PBEsol+D3 predicts that a Sb atom occupying a Ge lattice site (SbGe) in Ge1 O4 Si1 in Cmmm (site fraction 1/4) has a theoretical largest energy gap near the Fermi level of 1.527 eV and a theoretical HOMO-LUMO gap of 0.000 eV. GGA-PBEsol predicts that the (001) surface of CrB-type SrSi in Cmcm (12.1 Å film) (remark: doubtful) has a D(E) averaged from about 0.2 eV below to about 0.2 eV above E_F of 0.251 states/eV per atom. GGA-PBEsol predicts that the (110) surface of Heusler MnRh2Sn in Fm-3m (4.4 Å film) has a net spin moment of 1.1 μB/atom. PET-OMat-S (machine-learned potential) gives Nb a V/N of 18 Å3/atom. In experiments on it, the volume is 18.56 Å³/atom (diffraction). GGA-PBE gives a monoclinic CoGe(100) slab in C2/m (5.8 Å thick layer) a surface energy γ of 1.7 J/m^2. GGA-PBE predicts that the (10-10) surface of YAgSi in P-62m (18.0 Å film) has a work function Φ of 2.5 eV. r2SCAN+rVV10 gives In1 S1 Sb1 Te2 in R3m (remark: doubtful: it includes the strain energy of another functional's geometry) a heat of formation of -0.3 eV per atom. LDA gives S1 Se5 Sn2 V1 in Cm a D(E) averaged from about 0.2 eV below to about 0.2 eV above E_F of 0.320 states/eV per atom. r2SCAN+D4 predicts that Ga1 In3 Te4 in P3m1 has a theoretical largest energy gap near the Fermi level of 0.405 eV and a theoretical HOMO-LUMO gap of 0.405 eV. GGA-PBEsol gives neutral antisite Nb on the Li sublattice (NbLi) (site 1 of 2) in Li2 Nb1 O6 Ta1 in R3 (40-atom cell, μ_i = μ_i(pure element)) (remark: doubtful: it includes the strain energy of another functional's geometry) a ΔE_f of 2.2 eV. GGA-PBEsol gives Ge2 Hf1 O8 Zr1 in I-4 a V/N of 10 Å3/atom. revPBE predicts that a wurtzite AlAs(10-10) slab (6.9 Å thick layer) (remark: doubtful: it includes the strain energy of another functional's geometry) has a surface energy γ of 0.6 J/m^2. GGA-PBEsol predicts that BaZnAsF in P4/nmm has a theoretical largest energy gap near the Fermi level of 0.221 eV and a theoretical HOMO-LUMO gap of 0.221 eV. revPBE predicts that a (10-10)-oriented surface of lonsdaleite (C) (film thickness: 17.4 Å, termination: H) has a theoretical smallest direct gap of 1.843 eV. As measured, bulk C (diamond, Fd-3m) has a smallest direct gap of 7.3 eV (298 K). r²SCAN predicts that the (010) surface of Na2SeO4 in Fddd (12.9 Å film) has a nearest-neighbor distance averaged over all atoms of 1.837 Å, a separation of the film's two opposite outermost atomic planes of 12.05 Å and a minimum atomic pair distance r_min of 1.636 Å. GGA-PBE gives Cd1 Ga1 In1 Se4 in I-4 a conduction-band effective mass of 0.12 m_0. SevenNet-l3i5 (machine-learned potential) gives an Ag1 Cu1 Ni1 Sn1(100) slab in Pmn2₁ (4.3 Å thick layer) a surface energy γ of 0.9 J/m^2. GGA-PBE gives V2MnFe in P4/mmm a heat of formation of -0.2 eV per atom. GGA-PBEsol gives Ag1 Li1 Ta2 Te6 in C2/m a lattice parameter a of 15.27 Å, a b-axis length of 3.658 Å and a unit-cell parameter c of 8.840 Å. GGA-PBEsol gives an Ag1 Cu2 Ni1(010) slab in P2₁/m (4.0 Å thick layer) a surface energy γ of 1.7 J/m^2. B3LYP predicts that Mo1 S2 Se2 W1 in P-6m2 has a theoretical largest energy gap near the Fermi level of 1.995 eV and a theoretical HOMO-LUMO gap of 1.995 eV. In experiments on Mo1 S2 Se2 W1 (alloy, P63/mmc), the optical gap is 1.74 eV (nanostructure, UV-Vis absorbance). GGA-PBEsol predicts that a neutral vacancy on the O sublattice (VO) in Al1 O3 Sc1 in R3c (40 atoms per supercell) has a theoretical largest energy gap near the Fermi level of 2.547 eV and a theoretical HOMO-LUMO gap of 1.839 eV. PW91 gives B8 Cr1 Mo1 in P-1 a D(E) averaged from about 0.4 eV below to about 0.4 eV above E_F of 0.118 states/eV per atom. LDA predicts that Co1 Fe2 in Fmmm has a D(E) averaged from about 0.2 eV below to about 0.2 eV above E_F of 0.950 states/eV per atom, a mean Fermi speed of 3.192 10⁵ m/s, a spin polarization P close to the Fermi level of -29.17 % and a maximum atom-resolved spin moment of 2.401 Bohr magnetons.